Simulation summary

Ge₂SSe₅Sn₆Te₂ (Pm, no. 6)
functional: PBE
remark: doubtful: it includes the strain energy of another functional's geometry
heat of formation: -0.31 eV atom⁻¹

indium(II) telluride (I4/mcm, no. 140)
functional: r²SCAN+SOC
heat of formation: -0.38 eV atom⁻¹
measured: formation enthalpy -71.2 kJ/mol (298.15 K, direct synthesis in a calorimetric bomb)

MoN₂Nb (P3m1, no. 156)
functional: PBEsol
heat of formation: -0.58 eV atom⁻¹

Pb3Si3C4Ge2 (P3m1)
functional: rev-vdW-DF2
heat of formation: 0.71 eV atom⁻¹

Ta2CSi (R-3m)
functional: vdW-DF-cx
remark: doubtful: it includes the strain energy of another functional's geometry
heat of formation: -0.45 eV atom⁻¹

Li₄NbO₈Zn₃ (R3̄m, no. 166)
functional: SevenNet-l3i5 (machine-learned potential)
heat of formation: -1.80 eV atom⁻¹

HfTi2NbO8 (Imm2)
functional: PBEsol
heat of formation: -3.13 eV atom⁻¹

lithium vanadium disulfide (C2/m, no. 12)
functional: vdW-DF-cx
remark: doubtful: it includes the strain energy of another functional's geometry
heat of formation: -1.37 eV atom⁻¹